In the lab, Mo0.25W0.75S2 (alloy, P63/mmc) shows a band gap of 2.27 eV (1 layer, 300 K, scanning tunnelling spectroscopy). When Mo1 S8 W3 (Imm2, #44) is calculated with DFT (LDA), the calculated smallest direct gap is 1.495 eV.
We ran DFT-r2SCAN on thortveitite-type Mn₂V₂O₇ and found that its magnetic moment is 0.91 μB/atom.
We ran DFT-PBEsol on Co2 Li1 Tl1 (P6₃/mmc, #194) and found that its volume is 14.3 Å³/atom.
When Ge1 Na2 O2 (P2₁2₁2₁, #19) is calculated with DFT-PBEsol, the formation energy is -1.49 eV/atom.
When Cu2 Ga1 In1 O4 (C2/m, #12) ([001] axis strained uniaxially by -2%) is calculated with r2SCANh+D4, the calculated band gap is 1.64 eV.
When C3 Sc4 (R-3m, #166) is calculated with DFT-PBEsol, the volume is 15.6 Å³/atom.
When ScBN2 (R3m) is calculated with DFT-PBEsol, the density is 3.545 g/cm³, the mean distance to the nearest neighbour is 1.700 Å, the lattice constant a is 2.972 Å and the mean distance from the Sc site to its 4 nearest neighbours is 2.013 Å.
When BaSrZr2O6 (Pmm2) is calculated with PBE+U, the electron effective mass is 0.61 m_e.
When O2 S1 Ti1 Y1 (P4/mmm, #123) is calculated with revPBE, the density of states within about 0.2 eV of the Fermi level is 0.336 states/eV per atom.
We ran DFT-PBE on Cs1 Na5 S6 (Amm2, #38) (remark: doubtful: it includes the strain energy of another functional's geometry) and found that its formation energy is -0.77 eV/atom.
We ran r2SCAN0 on O9 Pb3 Ti1 Zr2 (Amm2, #38) ((100) biaxial strain, ε = -4.5%) (remark: doubtful: the step to a band edge, which was taken from another method's bands, may not hold here) and found that its calculated band gap is 4.87 eV.
We ran PBE+SOC on C2 Ge3 Sn7 (P3m1, #156) (remark: doubtful: it includes the strain energy of another functional's geometry) and found that its formation energy is 0.51 eV/atom.